Computed values

TiAg2Al4 (space group #166)
functional: MACE-MPA-0 (machine-learned potential)
volume: 17.3 Å³/atom

Ge7Si (space group #115), (001)-plane biaxial strain: -0.8%
functional: Tersoff (force field)
volume: 22.0 Å³/atom

β-PdCu
functional: MEAM (force field)
volume: 12.7 Å³/atom
observed: volume 13.34 Å³/atom (diffraction)

Nb2Mo2SeTe7 (space group #156)
functional: rev-vdW-DF2
volume: 25.3 Å³/atom